{"compound": "monoclinic ordered InP0.75As0.25", "space_group": "Cm", "method": "HSE06@PBE", "calculated bandgap energy [eV]": 1.0}
{"compound": "Cs2PNO6", "space_group": "Pm", "system": "+1% biaxial strain in the (100) plane", "method": "WC", "calculated bandgap energy [eV]": 3.0}
{"compound": "orthorhombic ordered Ba0.5Sr0.5FCl", "space_group": "Imma", "system": "uniaxial strain ∥ [010]: -0.5%", "method": "HSE06@PBE", "calculated bandgap energy [eV]": 7.1}
{"compound": "orthorhombic ordered AlP0.25As0.75", "space_group": "Amm2", "system": "+2.25% (001) biaxial strain, out-of-plane dimension fixed", "method": "PBE", "calculated bandgap energy [eV]": 1.4}
{"compound": "AuAlSe2", "system": "sheet, +0.75% biaxial strain in its plane", "method": "PBE0@PBE", "calculated bandgap energy [eV]": 2.0}
{"compound": "ZrSnS4", "system": "freestanding sheet", "method": "PBE", "calculated bandgap energy [eV]": 0.3}
{"compound": "WZ InP", "method": "HSE03", "calculated bandgap energy [eV]": 1.4, "experiment": "InP (wurtzite, P63mc): band gap 1.49 eV (nanostructure, 10 K, transient Rayleigh scattering)"}
{"compound": "high quartz (SiO2)", "method": "PBE+D3(BJ)", "calculated bandgap energy [eV]": 5.6, "experiment": "SiO2 (phase not stated): band gap 9.0 eV (300 K)"}
{"compound": "ordered Hf0.4Zr0.2Ti0.4S2", "system": "freestanding sheet, uniaxially strained in-plane by -1%, normal to a shortest lattice vector", "method": "PBEsol", "calculated bandgap energy [eV]": 0.4}
{"compound": "Cd5S2SeTe2", "space_group": "R3m", "system": "-2.25% uniaxial strain along [0001], other dimensions held", "method": "r²SCAN+D3(BJ)", "calculated bandgap energy [eV]": 0.5}
{"compound": "NaMnBi", "space_group": "P4/nmm", "system": "+1.5% biaxial strain in the (110) plane, other dimensions held", "method": "PBE", "calculated bandgap energy [eV]": 0.4}
{"compound": "LaLuSc2O6", "space_group": "I-42m", "method": "r2SCAN", "calculated bandgap energy [eV]": 3.9}